Computed values

When RbI (P6$_3$/mmc, no. 194) is calculated with rev-vdW-DF2, the E$_f$ is -1.4 eV/atom. As measured, RbI (Fm-3m) has a formation enthalpy of -330 kJ/mol (298 K, thermochemical table).
We ran r²SCAN on MoB (Pnma) and found that its E$_f$ is -0.5 eV/atom. In experiments on MoB (phase not stated), the formation enthalpy is -88 kJ/mol.
When AuSiAs (R3m, no. 160) is calculated with r²SCAN+rVV10, the E$_f$ is -0.1 eV/atom.
When MnVF4 (Cmmm) is calculated with r²SCAN+rVV10, the E$_f$ is -3.0 eV/atom.